DFT results

| Compound | Symmetry | System | Method | Remark | Result | experiment |
|---|---|---|---|---|---|---|
| EuCaMn4P4 | P2/m, monoclinic | +1.6% biaxial strain in the (001) plane | MACE-MPA-0 (machine-learned potential) | - | E_strained − E_unstrained 3.961 meV atom⁻¹; average in-plane normal stress (+ tensile, − compressive) 2.242 GPa | - |
| TaVC2 | P4/mmm, tetragonal | - | r2SCAN | - | incompressibility 323 GPa | - |
| VSiCSn | R3m, rhombohedral | - | vdW-DF-C09 | doubtful: it includes the strain energy of another functional's geometry | formation enthalpy 0.50 eV per atom | - |
| AlSb | - | - | PET-OMAD-S (machine-learned potential) | - | HV (empirical estimate) 4.440 GPa; polycrystalline longitudinal elastic wave velocity vl 4.525 km/s; transverse wave speed cT in a polycrystalline solid 2.634 km/s; Debye characteristic temperature from elastic data 282.7 K | Knoop hardness 400 kgf/mm², longitudinal speed of sound 4.85 km/s (298 K), transverse speed of sound 2.84 km/s, Debye temperature 292 K (zincblende, 300 K) |
| Ti2Pt2GeSi | P-4m2, tetragonal | - | PET-OMat-S (machine-learned potential) | - | polycrystalline shear modulus in the Voigt-Reuss-Hill approximation 63.60 GPa; VRH Young's modulus 168.1 GPa; elastic tensor component C11 254.6 GPa; elastic tensor component C12 88.14 GPa; elastic tensor component C13 128.8 GPa; elastic tensor component C33 214.4 GPa | - |
| HfSSe | - | nanosheet | PBEsol | - | electron effective mass 0.34 m_e | - |
| Al8P2Bi3Sb3 | P3m1, trigonal | - | PBE | - | volume per atom 28.7 A^3/atom | - |
| Sr2CaO3 | P-3m1 | - | revPBE+D3 | without LO-TO splitting | highest optical phonon frequency at Γ 471 cm⁻¹ | - |
| Sc2BiFeO6 | R3, rhombohedral | - | LDA | - | magnetic moment per atom 0.50 Bohr magnetons per atom | - |
| β-quartz SiO2 | - | - | PBEsol | doubtful | hole effective mass mh* harmonically averaged over directions 2.946 m_e | - |
| K2IrMoO6 | P4/mmm, tetragonal | - | r2SCAN | - | volume per atom 12.0 A^3/atom | - |
| NaAgClI | P4/mmm, tetragonal | - | PBE | - | formation enthalpy -0.99 eV per atom | - |
| Hf2SnGeO8 | Immm | at 2.5 GPa | PBEsol | without LO-TO splitting | highest optical phonon frequency at Γ 792 cm⁻¹ | - |
| CdMnSe2 | Pm, monoclinic | +1% biaxial strain in the (100) plane | mBJ | - | maximum local spin moment 4.257 Bohr magnetons | - |
| SnSSe | - | sheet, -2.4% uniaxial strain along a shortest lattice vector | r2SCAN | - | hole effective mass mh* harmonically averaged over directions 0.358 m_e; E_strained − E_unstrained 5.502 meV atom⁻¹; in-plane uniaxial stress (+ tensile, − compressive) -1.827 N/m | - |
| Li7NbO6 | R3, rhombohedral | +3% biaxial strain in the (10-10) plane, other dimensions held | HSE06@PBE | - | calculated bandgap 5.75 eV | - |
| PdRuSi | P-62m, hexagonal | -1% biaxial strain in the (0001) plane | PBE | - | N(E) within ~0.2 eV of EF 0.950 states/eV per atom; maximum local spin moment 0.000 Bohr magnetons | - |
| TiCoGeSi3 | C2, monoclinic | - | SevenNet-l3i5 (machine-learned potential) | - | formation enthalpy -0.24 eV per atom | - |
| ZrNb3Al2C2 | P3m1, trigonal | at 1.5 GPa | LDA | - | volume per atom 14.6 A^3/atom | - |
| beta-Zr2N2S | - | -3% uniaxial strain along [1-100] | LDA | - | hole effective mass mh* harmonically averaged over directions 0.447 m_e; E_strained − E_unstrained 7.859 meV atom⁻¹; uniaxial stress (+ tensile, − compressive) -5.896 GPa | - |
| hcp Y | P63/mmc | - | r2SCAN | - | volume per atom 33.4 A^3/atom | volume 33.79 Å³/atom (diffraction) |
| Pb2LaNbO6 | Pmm2, orthorhombic | - | LDA | - | volume per atom 16.4 A^3/atom | - |
| Zr3NiSi4 | Pm, monoclinic | - | PBE | - | formation enthalpy -0.64 eV per atom | - |
| Al2PAs | R3m, rhombohedral | - | GFN1-xTB (tight binding) | without LO-TO splitting | highest optical phonon frequency at Γ 420 cm⁻¹ | - |